First-principles data

Compound & Symmetry & System & lab value & Method & Remark & Result \\
\hline
InBi & F-43m & - & InBi (P4/nmm): volume 29.88 Å³/atom (diffraction) & DFT-LDA & - & cell volume per atom 36.3 A^3/atom \\
LaRhGa & C2/m & - & - & hybrid DFT (HSE06) & - & theoretical electronic band gap 0.00 eV \\
hexagonal perovskite Ba5Ta4O15 & - & uniaxial [1-100] strain of -0.8% & - & DFT (r2SCAN) & - & theoretical minimum vertical band gap 3.661 eV \\
K2InScS4 & P-3m1 & - & - & r2SCAN0 & - & theoretical electronic band gap 3.99 eV \\
Ta2P3 & P-6m2 & - & - & DFT (PBEsol) & - & elastic constant C33 437.4 GPa; elastic constant C44 103.8 GPa; VRH Poisson's ratio 0.274; aggregate compressional wave velocity VP 5.480 km/s; polycrystalline transverse sound velocity 3.059 km/s; Debye characteristic temperature from elastic data 399.1 K \\
K3BiTe4 & I-43m & - & - & DFT (r2SCAN) & without LO-TO splitting & top zone-centre optical mode 149 cm^-1 \\
TeSe5 & C2 & - & - & TASK & doubtful: the result may owe much to the strain of another method's geometry & theoretical electronic band gap 0.71 eV \\
Ru3Cu & Pmmm & - & - & PET-OMAD-S (machine-learned potential) & without LO-TO splitting & top zone-centre optical mode 242 cm^-1 \\
SrTa2O6 & P-31m & - & SrTa2O6 (phase not stated): band gap 4.4 eV (powder) & hybrid DFT (HSE06) & - & theoretical electronic band gap 6.04 eV \\
La2CoRh2Ni & C2/m & uniaxial [010] strain of -0.8% & - & DFT (r2SCAN) & without LO-TO splitting & top zone-centre optical mode 233 cm^-1 \\
KHF2 & R-3m & - & KHF2 (I4/mcm): density 2.37 g/cm³ & DFT (r2SCAN) & - & a-axis length 4.056 Å; length of lattice vector c 14.33 Å; mass per unit volume 1.906 g cm⁻³; mean NN distance 1.516 Å; average distance from K to its 6 nearest neighbors 2.656 Å \\
Heusler GdPd2In & - & ε_biax = +2% in the (001) plane & - & hybrid DFT (HSE06) & - & theoretical electronic band gap 0.00 eV \\
KMg4Sb3 & R-3m & - & - & DFT (PBEsol) & doubtful & static dielectric constant κ 14.7 \\
GaAl5Sb3As3 & P3m1 & - & - & DFT (r2SCAN) & doubtful & c-axis κ_lat at 300 K 19.92 W m-1 K-1 \\
CuCdAlS3 & Cm & - & - & hybrid DFT (HSE06) & - & shortest Cd–X distance (X in the first shell) 2.506 Å; longest Cd–neighbour distance in the first coordination sphere 2.587 Å \\
Rh2CuGe & P4/mmm & - & - & PET-OMat-S (machine-learned potential) & - & lowest zone-center optical phonon frequency (negative if imaginary) 70.61 cm^-1 \\